Simulation summary

When hexagonal TiAl2 (P6_3/mmc) is calculated with PBEsol, the mean atomic volume is 15.7 A^3/atom. Experiment gives TiAl2 (Cmmm) a volume of 16.09 Å³/atom (diffraction).
When rhombohedral Li2TlSbBr6 (R-3) is calculated with DD-r2SCANH, the theoretical minimum direct band gap is 4.059 eV.
We ran LDA on rhombohedral In2Al3AsP4 (R3m) and found that its electron band mass is 0.36 m₀.
We ran PBEsol on cubic RuIr7 (Fm-3m) and found that its bulk modulus is 383 GPa.
We ran WC on rhombohedral LuAgSSe (R-3m) and found that its theoretical band gap Eg is 1.24 eV.
When rhombohedral Mg2AsI (R3m) is calculated with PBEsol, the theoretical minimum direct band gap is 1.154 eV.
We ran PBEsol on tetragonal AuInTe2 (I-42d) and found that its formation enthalpy is -0.17 eV atom⁻¹.
When triclinic RbLi2InBrCl5 (P1) is calculated with r2SCAN (remark: doubtful), the hole conductivity effective mass (directional harmonic mean) is 2.099 m₀.
When cubic ScAu2Ga (Fm-3m) is calculated with PBEsol, the bulk modulus is 124 GPa.
When LiCa2AgBr6 (R3) (on the lattice of LiCa2AgCl6) is calculated with PBEsol, the softest optical mode frequency at q = 0 (negative if unstable) is 41.43 1/cm, the mean electronic dielectric constant ε∞ is 4.154, the directionally averaged long-wavelength refractive index is 2.038 and the optical birefringence (extraordinary minus ordinary) is 0.001.
When orthorhombic PtNiGeSi (Pmm2) (at p = 7.5 GPa) is calculated with SOGGA, the mean atomic volume is 13.0 A^3/atom.
We ran PET-MAD-S 1.6+D3(BJ) (machine-learned potential) on cubic CaBeSi (F-43m) and found that its softest optical mode frequency at q = 0 (negative if unstable) is 315.0 1/cm.